Relaxed structures from a DFT study of Bi on W's site in WO3 (P21/c)

They can include metastable forms and reference structures, such as a clean host or a free molecule. Learned potentials proposed many of the starting structures, and made any amorphous part.

A periodic cell (BiO120W39, charge +3), relaxed in r2SCAN with forces of up to 0.10 eV/Å left:
160
Lattice="5.0934 -10.3897 7.7434 -10.3788 -5.1948 -7.7494 5.4774 -10.3897 -7.7316" pbc="T T T"
Bi -3.759 -14.32 -13.392
O -1.07 -16.489 -11.631
O -6.386 -11.353 -11.569
O -3.649 -14.954 -11.461
O 0.035 -18.391 -9.98
W 1.64 -14.297 -9.957
O -5.245 -13.202 -9.966
O -2.573 -17.963 -9.924
O 0.045 -13.256 -9.941
O -2.576 -12.83 -9.946
W -3.749 -14.179 -9.78
O 0.49 -15.813 -9.462
O -4.815 -10.614 -9.472
W -1.088 -21.94 -9.412
O -2.233 -20.551 -9.431
W -1.054 -16.799 -9.382
W -0.915 -11.74 -9.415
W -6.366 -11.556 -9.421
O -2.166 -10.27 -9.42
O -7.505 -10.163 -9.424
O -4.852 -15.789 -9.292
O -2.19 -15.4 -9.309
O 1.499 -19.167 -7.782
O 1.514 -13.959 -7.792
O -3.782 -13.9 -7.805
O -3.771 -8.782 -7.8
O -1.15 -22.359 -7.71
O -1.043 -17.238 -7.685
O -1.059 -12.077 -7.703
O 4.098 -12.071 -7.699
O -6.383 -11.987 -7.715
O -6.212 -6.978 -7.724
O -7.907 -5.355 -6.73
O 4.968 -10.135 -6.26
O 2.613 -20.992 -6.053
W 1.458 -19.578 -6.076
O -2.678 -15.765 -6.108
O 2.622 -15.765 -6.074
W -3.825 -14.385 -6.087
W 1.466 -14.37 -6.085
O -2.663 -10.617 -6.119
O 2.55 -10.601 -6.058
W -3.776 -9.214 -6.093
W 1.423 -9.191 -6.078
O -0.094 -20.5 -6.018
O -0.076 -15.365 -6.044
O 5.227 -15.354 -6.035
O -5.333 -10.171 -6.046
O -0.113 -10.171 -6.013
O 0.419 -22.897 -5.62
O 2.985 -18.36 -5.568
O -2.302 -18.339 -5.579
O -2.318 -13.193 -5.58
O -2.304 -7.975 -5.596
O 2.974 -7.977 -5.571
O -7.651 -7.834 -5.648
W -6.33 -6.595 -5.573
O 3.108 -23.653 -5.544
W -1.291 -22.079 -5.548
O 0.389 -17.958 -5.474
W -1.119 -16.961 -5.508
W 4.125 -16.956 -5.522
O 2.95 -13.169 -5.521
O -4.915 -12.781 -5.55
O 0.374 -12.775 -5.531
O 5.64 -12.74 -5.549
W -1.15 -11.802 -5.513
W 4.113 -11.767 -5.508
W -6.417 -11.747 -5.548
O -4.882 -7.611 -5.457
O 0.379 -7.561 -5.548
W -1.143 -6.57 -5.545
O -3.826 -14.689 -3.961
O 1.521 -19.861 -3.915
O 1.403 -14.63 -3.922
O 6.723 -14.551 -3.928
O -3.804 -9.441 -3.927
O 1.43 -9.411 -3.92
O -3.835 -4.264 -3.934
O 4.08 -21.765 -3.808
O -1.278 -16.52 -3.796
O 4.06 -16.545 -3.818
O -6.501 -11.365 -3.835
O -1.296 -11.429 -3.804
O 4.092 -11.312 -3.811
O -1.227 -6.169 -3.838
W -4.027 -14.262 -2.285
W 1.57 -19.543 -2.196
W 6.636 -19.355 -2.2
O -0.115 -18.48 -2.244
O 5.105 -18.384 -2.182
O 2.537 -18.021 -2.18
O 7.791 -17.97 -2.179
O -2.774 -17.94 -2.169
W 1.342 -14.189 -2.227
W 6.637 -14.157 -2.223
O -5.476 -13.221 -2.194
O -0.199 -13.207 -2.2
O 5.106 -13.167 -2.201
O 2.5 -12.804 -2.214
W -3.921 -9.001 -2.229
W 1.389 -9.023 -2.212
O -0.157 -8.006 -2.192
O -2.751 -7.614 -2.167
O 2.519 -7.61 -2.172
W 1.334 -3.768 -2.209
O -0.169 -2.76 -2.206
O -2.774 -2.406 -2.223
O -2.828 -12.951 -1.966
O 5.582 -21.012 -1.681
W -1.071 -17.066 -1.711
W 4.035 -16.765 -1.662
O 0.207 -15.79 -1.715
O 5.548 -15.756 -1.708
O 2.828 -15.414 -1.676
O -5.027 -10.596 -1.713
O 0.241 -10.6 -1.719
O -2.451 -10.264 -1.676
O 2.847 -10.216 -1.67
W -1.193 -6.458 -1.676
O 0.281 -5.386 -1.723
O -2.381 -5.012 -1.7
O 8.141 -20.581 -1.647
O -5.035 -15.748 -1.591
W -1.252 -11.619 -1.642
W 4.027 -11.613 -1.632
O -2.538 -15.457 -1.279
O 1.312 -13.932 -0.059
O 6.572 -13.907 -0.052
O 1.281 -3.554 -0.07
O 6.564 -19.162 -0.04
O 4.005 -17.18 0.044
O -2.212 -14.884 -0.023
O 1.287 -8.767 -0.046
O -1.263 -6.81 0.036
O 3.918 -12.053 0.062
O -1.248 -11.992 0.074
W 1.279 -14.35 1.641
W 1.257 -3.952 1.642
O 2.442 -15.738 1.652
O 7.683 -15.72 1.681
O -0.247 -15.372 1.662
O 5.031 -15.34 1.7
W 6.495 -14.268 1.659
O 2.423 -10.547 1.693
O -0.259 -10.159 1.733
O 5.021 -10.159 1.663
W 1.27 -9.121 1.669
O 2.455 -5.308 1.683
O 2.782 -13.154 2.23
O 0.208 -12.764 2.2
O 5.462 -12.721 2.183
W -1.303 -11.73 2.205
W 3.893 -11.73 2.226
O 2.774 -7.942 2.151
O 0.186 -7.56 2.189
O 6.521 -14.552 3.827
O 1.236 -9.394 3.831
O 3.895 -11.299 3.927
W 3.775 -11.608 6.098

A periodic cell (BiO48W15, charge +2, atomic moments summing to 0.8 μB), relaxed in r2SCAN with forces of up to 0.23 eV/Å left:
64
Lattice="0 -10.3897 0 10.5708 0 0.0118 5.0934 -5.1948 7.7434" pbc="T T T"
O 6.621 -3.422 0.028
O 3.766 -6.934 0.061
O 9.416 -6.836 0.103
O 3.995 -1.603 0.051
O 9.233 -1.609 0.053
O 10.792 -9.366 0.456
O 2.456 -10.714 1.486
O 4.966 -5.02 1.525
O 7.689 -5.377 1.624
O 7.977 -10.473 1.722
O 5.159 -10.252 1.732
W 6.492 -9.032 1.683
W 6.456 -4.059 1.729
W 1.189 -3.811 1.683
O 2.354 -5.432 1.791
O 10.296 -4.911 1.751
O 5.496 -7.544 2.028
O 10.786 -2.192 2.006
W 9.025 -11.866 2.232
W 3.932 -11.775 2.213
O 8.122 -7.94 2.168
W 3.79 -6.484 2.186
W 9.235 -6.526 2.25
O 2.807 -2.854 2.179
O 5.45 -2.449 2.247
Bi 11.919 -9.23 2.364
O 3.025 -8.12 2.439
O 8.031 -2.904 2.376
O 10.839 -7.433 2.469
O 6.408 -4.396 3.724
O 6.548 -9.364 3.789
O 11.743 -4.105 3.819
O 9.27 -11.393 3.911
O 3.782 -11.319 3.897
O 3.979 -6.116 3.883
O 9.027 -6.085 3.935
O 11.695 -9.932 4.258
O 7.558 -12.844 5.429
W 6.386 -3.798 5.4
O 4.874 -13.211 5.459
W 6.558 -9.1 5.523
O 12.87 -7.66 5.513
O 12.898 -12.802 5.627
O 4.917 -8.042 5.595
O 10.184 -7.984 5.59
O 7.586 -7.598 5.587
W 11.841 -3.888 5.561
O 10.221 -13.197 5.659
W 11.674 -8.937 5.861
O 13.213 -5.103 5.934
O 5.327 -10.598 5.975
O 7.926 -10.278 5.956
O 5.344 -5.406 6.024
O 10.566 -5.369 6.006
W 9.191 -11.729 6.124
W 14.382 -11.581 6.147
W 14.513 -6.523 6.062
W 9.037 -6.338 6.096
O 7.856 -4.969 6.126
O 13.218 -10.227 6.29
O 10.539 -10.578 6.383
O 6.273 -13.885 7.592
O 11.749 -14.051 7.688
O 6.441 -8.842 7.695

A periodic cell (BiO120W39, charge +2, atomic moments summing to 0.8 μB), relaxed in r2SCAN with forces of up to 0.14 eV/Å left:
160
Lattice="5.0934 -10.3897 7.7434 -10.3788 -5.1948 -7.7494 5.4774 -10.3897 -7.7316" pbc="T T T"
Bi -3.459 -14.3 -13.224
O -1.047 -16.536 -11.569
O -6.34 -11.295 -11.55
O -3.788 -15.049 -11.358
O -2.562 -12.854 -10.025
O 0.044 -18.405 -9.924
O -2.564 -18.016 -9.946
W 1.54 -14.224 -9.941
O -5.239 -13.183 -9.921
O 0.026 -13.199 -9.909
W -3.744 -14.159 -9.705
O -2.238 -10.253 -9.458
W -1.05 -21.992 -9.398
O -2.226 -20.616 -9.433
W -1.065 -16.823 -9.378
O 0.459 -15.807 -9.414
W -6.38 -11.573 -9.399
W -1.017 -11.589 -9.403
O -4.845 -10.593 -9.407
O -7.532 -10.199 -9.403
O -2.214 -15.431 -9.302
O 0.481 -10.588 -9.346
O -4.885 -15.791 -9.231
O 1.574 -19.189 -7.779
O 1.538 -13.997 -7.771
O -3.739 -13.886 -7.783
O -3.739 -8.761 -7.8
O -1.087 -22.426 -7.694
O -1.11 -17.305 -7.688
O -6.435 -12.034 -7.704
O -1.153 -12.044 -7.71
O 4.171 -11.972 -7.667
O -6.435 -6.848 -7.707
O 0.368 -25.06 -7.288
O -0.144 -15.421 -6.159
O -7.961 -5.52 -6.238
O -0.036 -20.565 -6.077
W 1.487 -19.572 -6.071
O -2.694 -15.802 -6.104
W 1.369 -14.465 -6.084
O -2.619 -10.551 -6.059
O 0.076 -10.275 -6.106
O -5.339 -10.186 -6.111
W -3.813 -9.167 -6.095
W 1.448 -9.109 -6.073
O -5.345 -4.982 -6.061
O 2.645 -21.017 -5.99
O 2.565 -15.828 -6.025
O 5.18 -15.338 -6.049
W -3.849 -14.428 -6.046
O 2.868 -10.484 -6.031
O 5.659 -12.651 -5.655
O 0.399 -17.984 -5.557
O -2.319 -13.187 -5.555
O -4.929 -12.785 -5.583
O 0.366 -12.835 -5.581
W -6.411 -11.724 -5.551
O -4.908 -7.583 -5.591
O 0.387 -7.616 -5.636
W -1.219 -6.549 -5.556
W -1.193 -22.097 -5.51
O -2.306 -18.407 -5.519
O 3.01 -18.401 -5.542
W -1.153 -17.032 -5.54
W 4.143 -16.972 -5.532
W 3.973 -11.912 -5.508
W -1.158 -11.812 -5.548
O -7.587 -8.027 -5.518
O -2.302 -7.995 -5.528
O 3.025 -7.961 -5.509
W -6.471 -6.605 -5.535
O 3.316 -23.611 -5.365
O 0.471 -23 -5.41
O 2.942 -13.317 -5.404
O -3.881 -14.664 -4.036
O 1.393 -19.825 -3.922
O -1.212 -16.552 -3.852
O 1.296 -14.687 -3.931
O 6.642 -14.585 -3.921
O -3.896 -9.437 -3.947
O 1.413 -9.436 -3.939
O -3.905 -4.206 -3.922
O 4.23 -21.641 -3.805
O 4.1 -16.577 -3.822
O -1.182 -11.392 -3.845
O 4.113 -11.396 -3.824
O -6.462 -11.325 -3.848
O -1.153 -6.189 -3.845
W -3.95 -14.231 -2.322
O -5.46 -13.217 -2.258
O 2.501 -12.853 -2.255
W 1.348 -19.402 -2.218
W 6.657 -19.379 -2.213
O -0.173 -18.39 -2.188
O 5.126 -18.401 -2.152
O -2.787 -18.013 -2.224
O 2.528 -18.031 -2.209
O 7.815 -17.993 -2.22
W 1.333 -14.228 -2.232
W 6.639 -14.204 -2.207
O -0.19 -13.216 -2.165
O -2.794 -12.855 -2.189
W -3.917 -9.02 -2.242
W 1.375 -9.018 -2.232
O -0.148 -8.018 -2.173
O -2.744 -7.639 -2.225
O 2.539 -7.625 -2.228
W 1.326 -3.812 -2.22
O -0.2 -2.831 -2.181
O -2.771 -2.424 -2.166
O 5.122 -13.197 -2.144
O -5.022 -15.827 -1.817
O 8.164 -20.596 -1.701
W -1.277 -16.812 -1.665
W 4.029 -16.804 -1.665
O 0.232 -15.804 -1.662
O 5.545 -15.793 -1.671
O -2.462 -15.417 -1.711
O 2.844 -15.434 -1.722
W -1.237 -11.618 -1.657
O -5.008 -10.612 -1.689
O 0.261 -10.598 -1.672
O -2.425 -10.249 -1.73
O 2.838 -10.247 -1.712
W -1.243 -6.428 -1.667
O 0.273 -5.419 -1.677
O -2.413 -5.039 -1.736
W 4.024 -11.627 -1.641
O -4.096 -14.028 -0.149
O 1.343 -13.993 -0.058
O 1.403 -8.733 -0.055
O 1.319 -3.568 -0.052
O 6.69 -19.148 -0.039
O 3.939 -17.215 0.043
O 6.635 -13.964 -0.044
O -1.328 -6.817 0.043
O 3.868 -12.088 0.05
O -1.319 -12.005 0.057
O 5.046 -15.401 1.646
O 5.016 -10.193 1.605
O -0.228 -10.106 1.639
O 2.433 -15.777 1.739
O 7.731 -15.76 1.702
W 6.515 -14.354 1.66
W 1.214 -14.333 1.657
O 2.425 -10.583 1.691
W 1.359 -9.103 1.652
O 2.393 -5.371 1.697
W 1.237 -3.957 1.656
O 5.488 -12.765 2.142
O 0.311 -12.693 2.122
O 0.206 -7.552 2.147
O 2.825 -13.236 2.221
W 3.903 -11.81 2.191
W -1.222 -11.616 2.214
O 2.799 -7.968 2.217
O 6.467 -14.627 3.817
O 1.201 -9.418 3.817
O 3.877 -11.381 3.889
W 3.82 -11.618 6.075

A periodic cell (BiO120W39, charge +1), relaxed in r2SCAN with forces of up to 0.12 eV/Å left:
160
Lattice="5.0934 -10.3897 7.7434 -10.3788 -5.1948 -7.7494 5.4774 -10.3897 -7.7316" pbc="T T T"
O -3.675 -14.642 -11.795
O -1.078 -16.501 -11.665
O -6.567 -11.213 -11.528
W -3.753 -14.178 -10.095
O -5.252 -13.152 -10.06
O 0.04 -18.384 -10.001
W 1.633 -14.284 -9.971
O 0.064 -13.24 -9.982
O -2.544 -12.815 -10.013
O -2.551 -18.012 -9.944
W -1.071 -16.783 -9.462
O -4.818 -15.762 -9.518
O 0.485 -15.804 -9.539
O -2.227 -15.398 -9.507
O -4.822 -10.605 -9.483
W -1.075 -21.973 -9.38
W -0.939 -11.739 -9.437
W -6.36 -11.571 -9.411
O 0.498 -10.629 -9.416
O -2.165 -10.26 -9.405
O -2.224 -20.599 -9.35
O -7.524 -10.18 -9.342
O -3.794 -13.929 -7.898
O 1.483 -19.178 -7.802
O 1.49 -13.98 -7.826
O -3.786 -8.779 -7.83
O -6.133 -7.05 -7.774
O -1.019 -22.436 -7.674
O -1.059 -17.152 -7.75
O -1.058 -12.08 -7.726
O 4.137 -12.089 -7.713
O -6.359 -12.013 -7.713
O -7.759 -5.435 -6.751
Bi 1.318 -24.414 -6.291
O -2.669 -15.744 -6.152
W -3.801 -14.347 -6.202
O 2.598 -21.013 -6.08
W 1.451 -19.594 -6.092
O 2.605 -15.807 -6.112
W 1.525 -14.348 -6.105
O -2.674 -10.596 -6.126
O 2.489 -10.634 -6.054
O 4.974 -10.221 -6.109
W -3.787 -9.188 -6.113
W 1.433 -9.193 -6.067
O -0.12 -20.488 -6.019
O 5.218 -15.377 -6.036
O -0.075 -15.347 -6.015
O -5.344 -10.157 -6.04
O -0.144 -10.153 -5.999
O -2.3 -18.312 -5.653
O -7.657 -7.848 -5.661
O 2.988 -18.387 -5.586
O -2.339 -13.164 -5.638
O 2.921 -13.193 -5.607
O -4.911 -12.773 -5.561
O 2.933 -7.961 -5.564
O -2.322 -7.95 -5.62
W -6.358 -6.579 -5.62
W -1.295 -22.061 -5.467
O 0.388 -17.953 -5.514
W 4.125 -16.975 -5.534
W -1.101 -16.914 -5.543
O 0.346 -12.78 -5.548
O 5.612 -12.806 -5.495
W -1.146 -11.778 -5.522
W -6.409 -11.749 -5.528
W 4.158 -11.722 -5.524
O -4.893 -7.598 -5.506
O 0.35 -7.561 -5.541
W -1.147 -6.544 -5.546
O 3.173 -23.583 -5.431
O 0.294 -22.88 -5.244
O -3.793 -14.692 -3.975
O -3.778 -4.235 -3.951
O 1.543 -19.886 -3.932
O 1.447 -14.614 -3.926
O 6.763 -14.622 -3.919
O -3.801 -9.428 -3.935
O 1.429 -9.421 -3.908
O 4.146 -21.667 -3.796
O 4.04 -16.559 -3.828
O -1.27 -16.528 -3.818
O -6.506 -11.369 -3.811
O -1.3 -11.448 -3.799
O 4.015 -11.344 -3.811
O -1.255 -6.168 -3.831
O -0.099 -18.49 -2.335
W -3.991 -14.288 -2.303
O 5.128 -13.185 -2.262
W 1.563 -19.548 -2.217
W 6.641 -19.391 -2.193
O 5.12 -18.4 -2.188
O -2.743 -17.973 -2.172
O 2.54 -18.025 -2.189
W 1.364 -14.188 -2.228
W 6.635 -14.189 -2.224
O -5.433 -13.235 -2.216
O -0.172 -13.207 -2.208
O 2.527 -12.803 -2.185
W -3.931 -9.01 -2.233
W 1.38 -9.016 -2.2
O -0.159 -8.008 -2.205
O -2.747 -7.628 -2.157
O 2.525 -7.616 -2.17
W 1.367 -3.792 -2.217
O -0.14 -2.767 -2.234
O -2.749 -2.413 -2.215
O 7.819 -18.005 -2.132
O -2.788 -12.981 -1.941
W -1.039 -17.074 -1.743
W 4.036 -16.785 -1.673
O 0.256 -15.809 -1.742
O 5.563 -15.79 -1.724
O 2.856 -15.411 -1.677
W 4.049 -11.589 -1.691
O -5.019 -10.605 -1.731
O 0.25 -10.604 -1.708
O -2.447 -10.279 -1.682
O 2.864 -10.211 -1.657
W -1.208 -6.451 -1.681
O 0.277 -5.395 -1.748
O -2.389 -5.02 -1.684
O 8.162 -20.602 -1.648
O -5.001 -15.752 -1.573
W -1.246 -11.627 -1.639
O -2.473 -15.514 -1.327
O 1.312 -13.926 -0.079
O 6.522 -13.892 -0.088
O 1.315 -8.735 -0.065
O 1.251 -3.55 -0.062
O 6.564 -19.175 -0.035
O 4.015 -17.181 0.036
O -2.085 -14.979 -0.034
O 4.043 -12 0.017
O -1.247 -6.821 0.031
O -1.242 -12.003 0.079
O 2.464 -15.714 1.632
O 7.678 -15.7 1.577
W 1.306 -14.313 1.633
W 6.532 -14.269 1.627
O 5.024 -10.134 1.648
W 1.276 -9.134 1.647
W 1.252 -3.97 1.644
O -0.2 -15.356 1.686
O 5.037 -15.323 1.728
O 2.44 -10.538 1.667
O -0.247 -10.113 1.672
O 2.457 -5.319 1.661
O 2.838 -13.13 2.159
O 0.288 -12.709 2.2
O 5.496 -12.707 2.205
W -1.279 -11.747 2.235
W 3.959 -11.7 2.209
O 2.78 -7.927 2.165
O 0.19 -7.559 2.199
O 6.572 -14.57 3.82
O 1.257 -9.399 3.832
O 3.91 -11.29 3.921
W 3.805 -11.63 6.083

A periodic cell (BiO48W15, atomic moments summing to 0.8 μB), relaxed in r2SCAN with forces of up to 0.24 eV/Å left:
64
Lattice="0 -10.3897 0 10.5708 0 0.0118 5.0934 -5.1948 7.7434" pbc="T T T"
O 3.823 -6.926 0.046
O 6.466 -3.51 0.029
O 4.119 -1.667 0.024
O 10.101 -9.111 0.069
O 9.396 -6.737 0.119
O 9.325 -1.554 0.074
O 2.636 -10.715 1.556
O 7.612 -5.396 1.626
O 4.874 -5.107 1.641
O 8.048 -10.465 1.745
W 6.691 -8.996 1.724
O 2.305 -5.461 1.749
W 6.33 -4.096 1.734
W 1.393 -3.831 1.708
O 5.321 -10.319 1.777
O 10.272 -4.792 1.81
O 10.829 -2.172 2.049
Bi 11.492 -9.468 2.111
O 5.37 -7.679 2.071
W 4.032 -11.62 2.232
O 2.668 -8.143 2.189
O 8.063 -7.86 2.198
W 3.722 -6.722 2.168
O 2.855 -2.841 2.183
W 9.081 -1.538 2.222
W 9.288 -6.311 2.277
O 8.053 -2.934 2.257
O 5.458 -2.523 2.315
O 10.682 -7.397 2.447
O 6.606 -9.364 3.832
O 6.498 -4.372 3.779
O 11.816 -4.106 3.841
O 9.248 -11.465 3.936
O 3.846 -11.266 3.944
O 3.819 -6.361 3.889
O 9.01 -5.957 3.985
O 11.939 -9.689 4.207
O 4.917 -13.186 5.42
O 7.586 -12.835 5.52
O 10.171 -7.975 5.484
W 6.402 -3.801 5.455
O 12.916 -12.758 5.648
W 6.621 -9.109 5.57
O 4.917 -8.105 5.643
O 7.587 -7.562 5.614
W 11.918 -3.902 5.583
O 10.258 -13.228 5.679
O 12.852 -7.577 5.696
W 11.664 -8.933 5.795
O 5.382 -5.486 5.888
O 13.296 -5.05 5.936
O 5.402 -10.611 6.012
O 7.999 -10.243 5.988
O 10.642 -5.366 6.029
W 9.233 -11.767 6.091
W 14.4 -11.532 6.149
W 14.54 -6.582 6.056
W 9.084 -6.328 6.106
O 7.899 -4.958 6.242
O 10.595 -10.605 6.264
O 13.286 -10.156 6.306
O 5.927 -14.069 7.583
O 11.826 -14.021 7.722
O 6.498 -8.812 7.708

A periodic cell (BiO120W39, atomic moments summing to 0.8 μB), relaxed in r2SCAN with forces of up to 0.19 eV/Å left:
160
Lattice="5.0934 -10.3897 7.7434 -10.3788 -5.1948 -7.7494 5.4774 -10.3897 -7.7316" pbc="T T T"
Bi -3.884 -14.574 -13.375
O -1.053 -16.539 -11.532
O -6.425 -11.255 -11.526
O -3.47 -14.924 -11.289
O -5.245 -13.186 -9.998
O 0.036 -18.401 -9.945
O -2.583 -17.972 -9.919
W 1.531 -14.221 -9.931
O 0.03 -13.199 -9.905
O -2.567 -12.79 -9.849
W -3.738 -14.149 -9.716
O -2.218 -20.569 -9.458
O -4.812 -10.592 -9.451
W -1.056 -21.961 -9.438
O 0.482 -15.814 -9.409
W -6.357 -11.565 -9.413
W -1.035 -11.569 -9.406
O -7.507 -10.183 -9.361
O -2.193 -10.187 -9.443
W -1.071 -16.798 -9.349
O -4.875 -15.779 -9.25
O -2.176 -15.405 -9.16
O 1.528 -19.151 -7.789
O 1.513 -13.978 -7.763
O -3.767 -8.77 -7.817
O -0.253 -24.706 -7.673
O -1.076 -22.313 -7.72
O -1.065 -17.332 -7.669
O -3.82 -13.876 -7.733
O -6.359 -12.04 -7.713
O -1.076 -11.972 -7.695
O 4.207 -11.926 -7.66
O -6.355 -6.938 -7.739
O -7.795 -5.55 -6.216
O 2.579 -20.998 -6.05
W 1.486 -19.542 -6.077
O -2.707 -15.809 -6.13
O -0.164 -15.39 -6.136
W 1.337 -14.415 -6.068
O -5.321 -10.228 -6.106
W -3.877 -9.136 -6.098
W 1.495 -9.089 -6.064
O -5.286 -5.062 -6.055
O -0.112 -20.445 -6.037
O 2.551 -15.79 -6.017
O 5.187 -15.323 -6.024
W -3.847 -14.422 -6.025
O -2.592 -10.54 -6.046
O 2.844 -10.491 -6.039
O 0.096 -10.232 -6.016
O 2.981 -18.361 -5.562
O -2.294 -13.186 -5.58
O 0.373 -12.8 -5.564
O 5.684 -12.621 -5.646
W -6.45 -11.807 -5.563
O -2.274 -7.997 -5.563
O 3.034 -7.926 -5.571
O -4.872 -7.62 -5.589
O 0.41 -7.578 -5.619
W -1.185 -6.57 -5.551
O 2.975 -23.644 -5.539
W -1.15 -22.045 -5.491
O -2.331 -18.387 -5.52
O 0.388 -17.939 -5.498
W -1.167 -17.017 -5.523
W 4.13 -16.923 -5.533
O -4.929 -12.801 -5.499
W 3.992 -11.899 -5.521
W -1.196 -11.758 -5.54
O -7.562 -8.083 -5.492
W -6.504 -6.581 -5.512
O 0.404 -22.901 -5.401
O 2.968 -13.304 -5.405
O -3.788 -14.656 -3.991
O 1.443 -19.81 -3.924
O 1.313 -14.663 -3.918
O 6.655 -14.569 -3.918
O -6.545 -11.321 -3.875
O -3.85 -9.425 -3.943
O 1.474 -9.379 -3.918
O -3.882 -4.217 -3.909
O 4.053 -21.808 -3.824
O -1.264 -16.511 -3.839
O 4.079 -16.545 -3.817
O -1.233 -11.397 -3.816
O 4.131 -11.341 -3.842
O -1.171 -6.182 -3.84
W -3.949 -14.216 -2.283
O -5.441 -13.18 -2.348
W 1.352 -19.376 -2.224
W 6.651 -19.375 -2.213
O -0.161 -18.376 -2.248
O 5.133 -18.377 -2.176
O -2.786 -18.004 -2.218
O 2.528 -17.988 -2.191
O 7.82 -17.988 -2.175
W 1.326 -14.205 -2.217
W 6.632 -14.177 -2.203
O -0.193 -13.204 -2.169
O 5.107 -13.174 -2.18
O 2.497 -12.823 -2.241
W -3.927 -8.996 -2.242
W 1.37 -8.998 -2.203
O -0.162 -8.01 -2.19
O -2.75 -7.608 -2.206
W 1.332 -3.812 -2.213
O -0.199 -2.84 -2.174
O -2.792 -12.843 -2.113
O 2.523 -7.6 -2.146
O -2.77 -2.424 -2.139
O -5.013 -15.86 -1.887
O 5.592 -20.978 -1.707
O 8.164 -20.595 -1.712
W -1.282 -16.801 -1.657
W 4.027 -16.78 -1.667
O 0.237 -15.792 -1.672
O 5.556 -15.772 -1.686
O 2.859 -15.4 -1.693
W -1.248 -11.594 -1.659
O -4.992 -10.603 -1.747
O 0.271 -10.605 -1.712
O -2.411 -10.213 -1.692
O 2.849 -10.224 -1.69
W -1.244 -6.413 -1.666
O 0.294 -5.425 -1.682
O -2.392 -5.013 -1.71
O -2.472 -15.41 -1.595
W 4.026 -11.608 -1.638
O -4.432 -14.065 -0.167
O 1.327 -13.979 -0.055
O 6.582 -13.915 -0.059
O 1.282 -8.786 -0.051
O 6.652 -19.169 -0.047
O 3.978 -17.203 0.039
O -1.315 -6.799 0.047
O 1.315 -3.543 -0.047
O 3.887 -12.071 0.053
O -1.308 -12 0.055
O 7.67 -15.728 1.64
W 6.505 -14.353 1.645
O 2.384 -5.393 1.633
O 2.448 -15.781 1.704
O 5.006 -15.364 1.66
W 1.241 -14.377 1.655
O 2.392 -10.586 1.683
O -0.29 -10.191 1.709
O 4.999 -10.184 1.686
W 1.208 -9.193 1.661
W 1.286 -3.959 1.659
O 2.773 -13.213 2.206
O 0.168 -12.803 2.15
O 5.443 -12.751 2.181
W -1.411 -11.847 2.196
W 3.883 -11.794 2.202
O 2.766 -7.988 2.161
O 0.162 -7.564 2.166
O 6.479 -14.623 3.825
O 1.222 -9.386 3.808
O 3.811 -11.392 3.907
W 3.817 -11.605 6.062

A periodic cell (BiO48W15, charge +2, atomic moments summing to 0.9 μB), relaxed in r2SCAN with forces of up to 0.27 eV/Å left:
64
Lattice="0 -10.3897 0 10.5708 0 0.0118 5.0934 -5.1948 7.7434" pbc="T T T"
O 3.087 -9.777 0.033
O 9.108 -1.688 0.025
O 9.444 -6.851 0.056
O 3.891 -6.749 0.112
O 2.595 -10.699 1.049
O 7.651 -5.355 1.487
W 6.528 -3.945 1.522
O 9.737 -10.095 1.614
O 4.976 -4.875 1.626
O 5.066 -10.157 1.733
W 6.471 -8.975 1.693
Bi 11.64 -8.974 1.693
W 1.178 -3.868 1.677
O 7.619 -10.553 1.78
O 2.352 -5.306 1.785
O 10.209 -4.845 1.777
O 5.468 -7.455 2.13
O 2.741 -2.685 2.089
O 10.737 -2.236 2.126
W 4.015 -11.779 2.182
O 8.057 -7.897 2.181
O 7.983 -2.81 2.166
W 9.121 -11.763 2.276
W 3.859 -6.432 2.263
W 9.12 -6.418 2.333
O 5.488 -2.402 2.311
O 2.881 -7.91 2.392
O 10.678 -7.267 2.565
O 11.82 -9.655 3.792
O 6.488 -9.283 3.824
O 6.554 -4.38 3.792
O 11.749 -4.071 3.831
O 3.768 -11.314 3.856
O 9.076 -11.48 4.006
O 3.976 -6.012 3.971
O 8.856 -5.969 4.016
O 4.912 -13.234 5.448
O 10.252 -8.06 5.356
O 12.914 -7.679 5.422
W 6.382 -3.907 5.441
W 11.862 -9.127 5.492
W 6.415 -8.975 5.543
O 10.161 -13.187 5.648
O 12.895 -12.8 5.633
O 4.924 -7.927 5.576
O 7.622 -7.602 5.642
W 11.687 -3.775 5.558
O 7.539 -12.968 5.776
O 5.315 -10.582 5.949
O 7.87 -10.253 6.029
W 9.291 -6.659 6.035
O 10.583 -5.394 5.97
O 13.143 -5.059 6.047
W 14.445 -11.672 6.095
W 9.087 -11.592 6.138
O 10.58 -10.575 6.092
O 13.231 -10.26 6.139
W 14.366 -6.39 6.112
O 5.304 -5.294 6.282
O 7.855 -5.12 6.465
O 11.638 -8.668 7.571
O 11.669 -13.941 7.704
O 6.331 -8.809 7.687
O 9.37 -7.027 7.735
